Simulation summary

NiPt3Hf4Ge4 [R3m, no. 160], lattice fixed to that of Ti4Pt3NiGe4; DFT-PBEsol; computed direct band gap: 1.349 eV
ordered Au2S0.5Se0.5 [Amm2, no. 38]; DFT-PBE; computed direct band gap: 0.157 eV
FeSi-type osmium monosilicide [P213, no. 198]; GW (G₀W₀@PBE); computed direct band gap: 0.894 eV [measured: band gap 0.34 eV (cubic)]
anti-Ruddlesden-Popper Sr4Sb2O [I4/mmm]; DFT-PBEsol; computed direct band gap: 0.985 eV
wurtzite AlSb [P63mc]; RPBE; computed direct band gap: 0.993 eV [measured: AlSb (cubic): smallest direct gap 2.3 eV (4.2 K, at the Γ point)]
colquiriite LiCAF, (0001)-plane biaxial strain: +1%; GLLB-SC; computed direct band gap: 13.51 eV [measured: unstrained LiCaAlF6 (P-31c): optical gap 10.7 eV (optical absorption edge)]
MgZnO2 [P3m1], +1.6% uniaxial strain along [0001], other dimensions held; HSE06@PBE; computed direct band gap: 3.388 eV [measured: MgZnO2 (alloy, P63mc): band gap 4.5 eV (film)]
CdZn3S2Se2 [R3m], +2.4% biaxial strain in the (11-20) plane; DFT-PBEsol; computed direct band gap: 0.927 eV